Computed values

Crystal; Space group; Case; Functional; Remark; Result; observed
3R-CaSi2; -; (11-20) face, 9.5 Å thick film; DFT (PBEsol); -; surface energy 1.19 J m⁻²; -
CoNiSi4; C2/m; (001) surface, 19.3 Å film; r2SCAN meta-GGA; -; work function Φ 5.12 eV; -
Ge3Hf3N4O6; Amm2; -; DFT (PBEsol); -; conduction-band effective mass 0.32 m0; -
C2SiTa; P63mc; -; DFT (PBE); -; bulk modulus 199 GPa; -
BeSe2Zn; I-42d; (110) face, 9.7 Å thick film; HSE06@PBE; -; EA 3.11 eV; -
tetragonal AsMn2; -; (001) face, 12.6 Å thick film; DFT (PBEsol); -; work function Φ 3.65 eV; -
C2CoN2S2; C2/m; C_Co[0], 28-atom supercell; HSE06 hybrid DFT; doubtful; "computed largest energy gap near the Fermi level 1.252 eV; computed occupied-unoccupied gap 1.252 eV; net spin magnetization integrated over the cell 3 μB; largest local spin magnetic moment μ_spin 0.941 μB"; undoped C2CoN2S2 (C2/m): band gap 3.2 eV (powder, diffuse reflectance)
WMoGeSi3; Pm; -; optB88-vdW; -; V/N 14.3 Å^3/atom; -
Cd4SSeTe2; R3m; -; DFT (PBEsol); -; bulk modulus 47 GPa; -
gamma-Ge3N4; Fd-3m; S substituting for N, 1 in 16; DFT (PBEsol); -; "computed largest energy gap near the Fermi level 0.637 eV; computed occupied-unoccupied gap 0.000 eV"; -
HfZrS4; P21/m; (010) surface, 7.5 Å film; HSE06 hybrid DFT; -; computed VBM–CBM gap 1.94 eV; -
AlB2GaN4; P3m1; Hg_Ga, sublattice concentration 1/4; r2SCANh; doubtful; "computed largest energy gap near the Fermi level 2.732 eV; net spin magnetization integrated over the cell 1 μB; largest local spin magnetic moment μ_spin 0.234 μB"; -